Computed values

crystal & space group & system & experiment & method & remark & calculated Eg [eV] \\
\hline
PtNiCuAl3 intermetallic & P3m1 & +2.4% uniaxial deformation along [1-100] & - & DFT-r2SCAN & - & 0.0 \\
silver aluminum tin telluride AgAlSnTe4 & I-4 & - & - & DSH & - & 1.5 \\
Pt3Zn intermetallic & I4/mmm & - & - & DFT-HSE06 & - & 0.0 \\
Pt2IrZn & Cmmm & on the lattice of Pt2NiZn & - & HSE12s & - & 0.0 \\
NiAs-type SnCu & - & -1% (0001) biaxial strain & - & DFT-r2SCAN & - & 0.0 \\
gold zinc germanide Au4ZnGe2 & P4/mmm & - & - & DFT-PBEsol & - & 0.0 \\
LiSrP & P-6m2 & -1.2% biaxial strain in the (11-20) plane & - & DFT-HSE06 & - & 1.4 \\
HfTa2N & P4/nmm & - & - & DFT-r2SCAN & - & 0.0 \\
InAlSb2 & R3m & - & - & HSEsol & - & 1.0 \\
BaZn3In intermetallic & I4mm & - & - & DFT-PBEsol & - & 0.0 \\
Ba3ZnN2O & P4/mmm & - & - & DFT (LDA) & - & 0.4 \\
MnPt3O6 & Cmmm & - & - & DFT-HSE06 & not the ground state & 1.2 \\
rubidium tantalate (RbTaO3) & R-3 & at the lattice parameters of KTaO3 & - & DD-RSH-CAM & - & 8.0 \\
AlLaSn intermetallic & P4/nmm & - & - & HISS+SOC & - & 0.0 \\
indium(III) telluride (In2Te3) & I41md & - & In2Te3 (sphalerite, high-temperature, F-43m): band gap 1.0 eV (298 K, approximate) & WC & - & 1.2 \\
TaIrRhNi intermetallic & Pmmm & at the lattice parameters of HfIrRhNi & - & DFT-PBEsol & - & 0.0 \\
yttrium copper manganese germanide YCuMnGe2 & I-4m2 & - & - & PBEsol+SOC & - & 0.0 \\
Cs2K2OAt2 & I4/mmm & at the lattice parameters of Cs2Rb2OAt2 & - & DFT-HSE06 & - & 2.2 \\
Au4Al2Sn3BiSb2 & I-42m & at the lattice parameters of Au4In2Sn3BiSb2 & - & DFT-HSE06 & - & 0.0 \\
RhAsSe & P213 & - & - & WC & - & 0.8 \\
K2SnHfTeSe3 & Pm & - & - & DFT (LDA) & - & 0.2 \\
lanthanum silver oxide LaAgO3 & R-3c & at the lattice parameters of LaCuO3 & - & DFT-HSE06 & - & 0.0 \\
PbSnSSe & R3m & +1.6% (0001) biaxial strain & - & DFT-HSE06 & - & 0.2 \\
YLu3S8 & P1 & - & - & LDA (VWN) & - & 1.6 \\
Sc2Se & P-3m1 & - & - & DFT-HSE06 & - & 0.0 \\
alpha-nitrogen & Pa-3 & under 3 GPa & N2 (Pa-3): optical gap 8.5 eV (film, 6 K, VUV absorption) & HSE06+D3 & - & 9.0 \\
HfAgIn & P63/mmc & on the lattice of HfPdIn & - & DFT-PBEsol & - & 0.0 \\
calcium palladium zinc germanide CaPdZnGe & R3m & - & - & rVV10 & - & 0.0 \\
ordered Al0.75Ga0.25O & P1 & - & - & evGW@r²SCAN & - & 4.8 \\
CuBiOTe & P4/nmm & - & band gap 0.4 eV (approximate value) & HSEsol+SOC & - & 0.2 \\
magnesium lutetium nitride MgLu3N & Pm-3m & - & - & OFR2 & - & 0.0 \\
VWCN & Amm2 & - & - & AM05 & - & 0.0 \\